Computed values

At the DFT (LDA) level, trigonal MgPbZnS₃ [P3m1] shows an average electron effective mass of 0.26 mₑ.
According to MACE-MPA-0 (machine-learned potential), orthorhombic Pb₂Si [Imm2] (-1.5% uniaxial strain along [100]) has a mean atomic volume of 33.6 Å³/atom.
At the PET-OMAD-S (machine-learned potential) level, cubic Li₃SrGaTe₄ [P-43m] shows a heat of formation of -0.71 eV/atom.
According to HSE06@PBE, tetragonal Sr₂ZrPbO₆ [P4/mmm] has a calculated band gap of 3.51 eV.
At the DFT-PBEsol level, trigonal Mg₂CuO₃ [P-3m1] shows a heat of formation of -1.98 eV/atom.
At the PBEsol+U level, trigonal Mg₂ZnO₃ [P-3m1] (+2% biaxial strain in the (0001) plane) shows a calculated smallest direct gap of 3.523 eV.
At the optB88-vdW level, cubic MnFeCoIn [F-43m] shows a net spin moment of 1.38 Bohr magnetons per atom.
At the DFT-PBEsol level, tetragonal Ba₂ZrSnO₆ [P4/mmm] (on the lattice of Pb2ZrSnO6) shows a calculated smallest direct gap of 3.567 eV. When unstrained BaZr0.5Sn0.5O3 (alloy, Pm-3m) is measured, the band gap is 4.2 eV (UV-vis diffuse reflectance at room temperature).
According to DFT-PBEsol, HfTi3O8 [C2/m] (+3% biaxial strain in the (100) plane) has a longest Ti–neighbour distance in the first coordination sphere of 2.011 angstrom and a strain component in the direction normal to (100) of -3.683 %.
According to DFT-PBE, Ti2Nb3N5 [R-3m] (-1% biaxial strain in the (11-20) plane) has an a of 3.045 angstrom, a c lattice constant of 37.74 angstrom, a mass per unit volume of 7.242 g/cm3, a mean distance to the closest neighbouring atom of 2.136 angstrom, a shortest N–X distance (X in the first shell) of 2.095 angstrom and a longest N–neighbour distance in the first coordination sphere of 2.212 angstrom.
According to revPBE+D3(BJ), GaAl4As4P [R3m] has a directionally averaged hole effective mass (harmonic mean) of 0.236 mₑ.
At the DFT-PBEsol level, alpha2-Ti₃Ga shows a heat of formation of -0.36 eV/atom.
According to revPBE, tetragonal HfSnO₄ [P-4m2] (remark: doubtful: it includes the strain energy of another functional's geometry) has a heat of formation of -2.26 eV/atom.
According to WC, monoclinic Cd₂Sc₂InGaO₈ [C2/m] (-1% biaxial strain in the (010) plane) has an average electron effective mass of 0.25 mₑ.
According to rSCAN, trigonal ordered NiS₀.₅Se₀.₅ [P3m1] has a mean atomic volume of 17.0 Å³/atom.
According to DFT-PBE, cubic thallium lead iodide [Pm-3m] (remark: doubtful) has a mean clamped-ion dielectric constant of 5.998 and a direction-averaged n(0) of 2.449.
According to DFT-PBE, PtSn2 [Fm-3m] (on the lattice of PtGa2) has a mean distance to the closest neighbouring atom of 2.602 angstrom and an average distance from the Sn site to its 4 nearest neighbors of 2.602 angstrom.
At the hybrid DFT (HSE06) level, tetragonal PbZnTe₂ [P-4m2] shows a calculated smallest direct gap of 1.781 eV.
At the DFT (r2SCAN) level, orthorhombic Nb₃VO₈ [Cmmm] (-1.2% uniaxial strain along [001]) shows an a of 6.731 angstrom, a b-axis lattice constant of 6.796 angstrom, a c lattice constant of 5.997 angstrom, a mass per unit volume of 5.540 g/cm3, a mean distance to the closest neighbouring atom of 1.999 angstrom and a shortest V–X distance (X in the first shell) of 1.985 angstrom.
At the WC level, a 2D slab of SnReS₂Se₂ shows a mean density of states in a window of roughly ±0.2 eV centred on EF of 0.337 states/eV per atom.
At the DFT (LDA) level, GaAlN2 [P3m1] shows a directionally averaged hole effective mass (harmonic mean) of 0.667 mₑ.
According to DFT-PBE, tetragonal ordered GaP₀.₇₅As₀.₂₅ [P-4m2] has an average electron effective mass of 0.08 mₑ.
At the MACE-MPA-0 (machine-learned potential) level, orthorhombic HfZr₅Au₂Ag [Fmm2] (+1.5% biaxial strain in the (001) plane) shows a mean atomic volume of 21.2 Å³/atom.
At the MACE-MPA-0 (machine-learned potential) level, monoclinic TiSe₂O₆ [P2₁/c] shows a mean atomic volume of 15.2 Å³/atom. When it is measured, the volume is 13.75 Å³/atom (diffraction).